First-principles data

Sr2Bi2O5 in Pnma by vdW-DF3-opt2 -> a 14.303 angstrom, cell length b 6.192 angstrom, lattice parameter c 7.644 angstrom; vs measured: a = 14.307 Å (powder XRD, on the paper's own axes)
Bi2Mo3O12 in P2_1/c by SCAN -> a 7.689 angstrom, cell length b 11.427 angstrom, lattice parameter c 11.877 angstrom, lattice angle β 114.51 deg
GeIn2Li2S6 in Cc by rVV10 -> a 12.343 angstrom, cell length b 7.113 angstrom, lattice parameter c 12.327 angstrom, lattice angle β 110.57 deg; vs measured: a = 12.165, b = 7.084, c = 12.131 Å (single crystal, 296 K, single-crystal diffraction, on the paper's own axes)
D022 TaPd3 in I4/mmm by rVV10 -> a 3.957 angstrom, lattice parameter c 8.130 angstrom; vs measured: a = 3.88, c = 7.978 Å (D022)
Y5Si3 in P63/mcm by BEEF-vdW -> a 8.447 angstrom, lattice parameter c 6.353 angstrom; vs measured: a = 8.403, c = 6.303 Å (Mn5Si3 type)
brannerite-type MgO6V2 by revPBE+D3 -> a 9.386 angstrom, cell length b 3.433 angstrom, lattice parameter c 6.812 angstrom, lattice angle β 112.23 deg; vs measured: a = 9.28, b = 3.501, c = 6.731 Å (powder, X-ray diffraction, on the paper's own axes)
CaP2Zn2 in P-3m1 by DFT (PBE) -> a 4.042 angstrom, lattice parameter c 6.838 angstrom; vs measured: a = 4.038, c = 6.836 Å (diffraction)
rock-salt YbS in Fm-3m by optB86b-vdW -> a 5.521 angstrom; vs measured: a = 5.692 Å
B2 ZrRu in Pm-3m by revPBE -> a 3.284 angstrom; vs measured: a = 3.253 Å (diffraction)
D8₈ Mn5Si3 by vdW-DF2 -> a 7.008 angstrom, lattice parameter c 4.900 angstrom; vs measured: a = 6.898, c = 4.802 Å (hexagonal D8_8)
Ba(IO3)2·H2O in C2/c by vdW-DF3-opt2 -> a 13.123 angstrom, cell length b 7.897 angstrom, lattice parameter c 9.026 angstrom, lattice angle β 131.55 deg; vs measured: b = 7.981 Å (single crystal, 295 K, single-crystal X-ray diffraction, on the paper's own axes)
alpha-P4S3 in Pnma by HSE06 hybrid DFT (remark: it relaxed far from the starting structure) -> a 11.164 angstrom, cell length b 10.133 angstrom, lattice parameter c 16.287 angstrom; vs measured: a = 10.456, b = 9.548, c = 13.625 Å (diffraction, on the paper's own axes)